DFT results

crystal, space group, case, method, volume [Å³/atom], experiment
AlB₆N₇, "Fmm2, No. 42", -, r²SCAN+D3(BJ), 9, -
ZnTe (zinc telluride), "F4̄3m, No. 216", -, WC, 29, volume = 28.22 Å³/atom (diffraction)
A15 V₃Ge, -, +1.5% axial strain in the [001] direction, DFT (PBE), 14, unstrained V3Ge (Pm-3n): volume = 13.69 Å³/atom (diffraction)
NaCl-type barium monoxide, -, -, revTPSS, 22, -